Calculated properties

Calculations on a (110) film of KCl (about 11 Å thick, with Na for the outermost K) with PBE yield an electron affinity χ of 2.42 eV.
Calculations on ordered Ga0.75Al0.25P (P3m1, #156) with PBEsol yield a lattice parameter a of 3.839 angstrom and a c of 12.65 angstrom.
Calculations on ordered CsYCdTe2.5Se0.5 (Amm2, #38) with HSE06@PBE yield a calculated E_gap of 2.28 eV.
With r²SCAN, we obtain for the (11-20) facet of ordered Mg0.5Cd0.5Se (R3m, #160) (6.5 Å film) a calculated E_gap of 2.49 eV.
With SevenNet-0 (machine-learned potential), we obtain for HfZrTiSiO8 (P2) a volume of 12.3 Å³ per atom.
With optB88-vdW, we obtain for a neutral Ir monovacancy in Ir2RuWO8 (Cmmm, #65) (24-atom cell, from the pure elements) (remark: doubtful: it includes the strain energy of another functional's geometry) an E_form of 1.13 eV.
As measured, the (110) surface of AlSb (F-43m) has an ionisation energy of 5.22 eV ((110) face). Calculations on the (110) facet of cubic aluminum antimonide (4.4 Å film) with PBE yield an E_vac − E_VBM of 5.13 eV.
With rev-vdW-DF2, we obtain for Fe incorporated on the Si sublattice in chromium silicon telluride (CrSiTe3) (R-3, #148) (1 in 6) a substitution energy E_sub of 1.08 eV.
As measured, Cu4RbS3 (P4/mmm) has a = 3.92, c = 9.41 Å. Calculations on Cu4RbS3 (P4/mmm, #123) with PBE yield a lattice parameter a of 3.939 angstrom and a c of 9.547 angstrom.
With MACE-MPA-0+D3(BJ) (machine-learned potential), we obtain for a two-dimensional crystal of SnZrS2Se2 (Pm, #6) (2 layers) a cleavage energy Ecl of 0.42 J m⁻².
Calculations on the (110) facet of SnAuLu (F-43m, #216) (4.7 Å film) with PBE yield a mean NN distance of 2.793 angstrom, a geometric slab thickness excluding atomic radii of 2.609 angstrom and a shortest nearest-neighbor distance of 2.730 angstrom.
Calculations on the (100) facet of PtTiSi2 (Pmn21, #31) (8.0 Å film) with LDA yield a work function of 4.63 eV.
Calculations on GeSi2N4 (P21/m, #11) with HSE06@PBE yield a calculated widest band gap in the vicinity of the Fermi level of 5.250 eV and a calculated E_LUMO − E_HOMO of 5.250 eV.
With rev-vdW-DF2, we obtain for a two-dimensional crystal of ordered Sn0.5Ge0.5Se (Pmc21, #26) (1 layer) a calculated E_gap of 1.02 eV.
With HSE06@PBE, we obtain for the (11-20) facet of Hg2MgS3 (P3m1, #156) (8.2 Å film) an electron affinity χ of 4.29 eV.
Calculations on Sn3MgO4 (Amm2, #38) with LAK (remark: doubtful: it includes the strain energy of another functional's geometry) yield a formation enthalpy of -1.73 eV/atom.
Calculations on WTi2Si5Ge (C2, #5) with PET-OMAD-S (machine-learned potential) yield a bulk elastic modulus of 159 GPa.
With MACE-MPA-0 (machine-learned potential), we obtain for SnPb3Te2S2 (P4/mmm, #123) (remark: doubtful: the cell and its end members may not have kept one structure) a ΔH_mix relative to Pb3SnS4 (P4/mmm) and Pb3SnTe4 (P4/mmm) of 72.01 meV atom⁻¹.
With RPBE, we obtain for Pd3IrCo6 (Pm) (remark: doubtful: it includes the strain energy of another functional's geometry) a ΔH_mix relative to Ir2Co3 (R-3m) and Pd2Co3 (R-3m) of 13.46 meV atom⁻¹.
Calculations on a neutral Sn monovacancy in cassiterite (stannic oxide) (24-atom cell) with r²SCAN yield a cell spin magnetic moment of 4 μ_B and a highest spin magnetic moment among all atomic sites of 0.597 μ_B.
Calculations on ordered PbS0.8Te0.2 (I4/m, #87) with PET-OMat-S (machine-learned potential) yield a volume of 28.8 Å³ per atom.
Calculations on the (001) facet of Rb5H4Cl (I4/mmm, #139) (9.3 Å film) with PET-OMat-S (machine-learned potential) yield a γ_surf of 0.09 J m⁻².
With PBE, we obtain for Ba incorporated on the Sr sublattice in Cd5Pt5Sr2 (Amm2, #38) (25% Ba) a density of states within about 0.4 eV of the Fermi energy of 0.406 states/eV per atom.
With PBEsol, we obtain for S incorporated on the Br sublattice in potassium hexabromoosmate(IV) (K2OsBr6) (Fm-3m, #225) (1 in 24) a density of states within about 0.4 eV of the Fermi energy of 0.440 states/eV per atom, a spin polarisation of the electronic states near the Fermi level of -53.17 %, a cell spin magnetic moment of 4.997 μ_B and a highest spin magnetic moment among all atomic sites of 1.393 μ_B.
With PBE, we obtain for a neutral Zn monovacancy in L10 ZnNi (P4/mmm, #123) (under +3% of biaxial strain in the (001) plane, 32-atom cell) a density of states within about 0.4 eV of the Fermi energy of 0.441 states/eV per atom.
With PBE+D3(BJ), we obtain for ordered WReS3.5Se0.5 (Pm, #6) a volume of 17.5 Å³ per atom.
Calculations on N incorporated on the O sublattice (site 1 of 4) in Zn6CdO7 (C2/m, #12) (14.3% N) with r²SCAN+D3(BJ)-ATM (remark: doubtful: the moment doesn't fit the electron count, so bands are partly filled on this k-mesh) yield a calculated widest band gap in the vicinity of the Fermi level of 0.202 eV and a calculated E_LUMO − E_HOMO of 0.000 eV.
With PBEsol, we obtain for Nb incorporated on the Ti sublattice in Ti2ZrSr3O9 (P-3, #147) (1 in 6) (remark: doubtful) a cell spin magnetic moment of 0.402 μ_B and a highest spin magnetic moment among all atomic sites of 0.039 μ_B.
Calculations on a two-dimensional crystal of 2H-tantalum(IV) sulfide (1 layer) with PBE+D3(BJ) yield a density of states within about 0.2 eV of the Fermi energy of 0.743 states/eV per atom.
With PBEsol, we obtain for the (11-20) facet of GaInNAs (R3m, #160) (7.1 Å film) an electron affinity χ of 4.24 eV.
Calculations on NiCo2Rh3 (R32, #155) with WC (remark: doubtful: it includes the strain energy of another functional's geometry) yield a formation enthalpy of 0.08 eV/atom.
With PET-OMat-S (machine-learned potential), we obtain for Ni2Pd (Immm, #71) a volume of 12.4 Å³ per atom.